Computed values

At the PBEsol level, tetragonal GaAl2P2N (I-4m2) shows a hole mass (harmonic mean over directions) of 0.258 m_e, a shear modulus (Hill average) of 58.50 GPa, a Young's modulus (Hill average) of 148.8 GPa, an elastic constant C11 of 209.6 GPa and an elastic constant C12 of 57.79 GPa.
According to r²SCAN, L12 Pd3Pt (remark: doubtful: it includes the strain energy of another functional's geometry) has an energy of mixing from Pd and Pt in the Fm-3m structure of -25.89 meV/atom.
According to optB88-vdW, gray antimony (Sb) (+1% biaxial strain in the (0001) plane) has an energy relative to the unstrained cell of 1.791 meV/atom and a mean in-plane stress, positive in tension of 0.879 GPa.
According to PBE, tetragonal TaP (tantalum phosphide) (I41md) has a volume of 15.9 Å³ per atom.
According to PBEsol, AuCuSn2 (P-3m1) has a bulk modulus of 93 GPa.
According to PET-OMAD-S (machine-learned potential), alpha-B (R-3m) (-1.6% biaxial strain in the (10-10) plane) has an energy relative to the unstrained cell of 6.521 meV/atom and a mean in-plane stress, positive in tension of -9.380 GPa.
According to HSE06@PBE, rock-salt potassium bromide (Fm-3m) has a computed band gap of 5.59 eV. As measured, it has a band gap of 7.5 eV.
At the GW (G0W0@PBEsol) level, trigonal ordered In0.5Al0.5P (P3m1) shows a computed band gap of 2.07 eV. As measured, In0.5Al0.5P (zincblende random alloy, F-43m) has a smallest direct gap of 2.6 eV (film, low-temperature optical absorption).
According to SevenNet-0 (machine-learned potential), zinc-blende aluminum arsenide (+1.5% uniaxial strain along [001]) has a volume of 23.6 Å³ per atom. Measurements on unstrained AlAs (F-43m) find a volume of 22.67 Å³/atom (diffraction).
According to PBEsol, tetragonal LaIrSi3 (I4mm) (-1% biaxial strain in the (001) plane) has a strain normal to the (001) plane of 0.780 %.
According to PBEsol, KLaS2 (R-3m) (remark: without LO-TO splitting) has a highest zone-center phonon of 239 cm⁻¹.
According to PBEsol, orthorhombic Ga2AlN3 (Imm2) has a computed band gap of 2.44 eV. As measured, Ga2AlN3 (alloy, P63mc) has a band gap of 4.09 eV (film, photoluminescence peak).